Simulation summary

[DFT (r2SCAN)] Na3TeF [Pm-3m], 6 GPa: lattice parameter along the a axis = 4.463 angstrom, theoretical density = 4.027 g cm⁻³, mean distance to the closest neighbouring atom = 2.416 angstrom, minimum first-shell coordination distance d_min of Te = 3.156 angstrom, maximum distance from Te to its first-shell neighbors = 3.156 angstrom, volume strain ε_V = -12.60 %; vs experiment: Na3TeF (Pm-3m) at ambient pressure: a = 4.703 Å (powder, X-ray diffraction)
[RPA@r2SCAN] calcium metatantalate [C2/m]: formation enthalpy = -3.19 eV per atom
[DFT (PBEsol)] Na2TlNbO4 [I-42m], -3% biaxial strain in the (001) plane (remark: without LO-TO splitting): highest phonon wavenumber at q = 0 (without LO–TO splitting) = 801 cm⁻¹
[DFT (PBEsol)] Co6Zn3Si2Ge [Cmmm], -1% biaxial strain in the (001) plane (remark: without LO-TO splitting): highest phonon wavenumber at q = 0 (without LO–TO splitting) = 391 cm⁻¹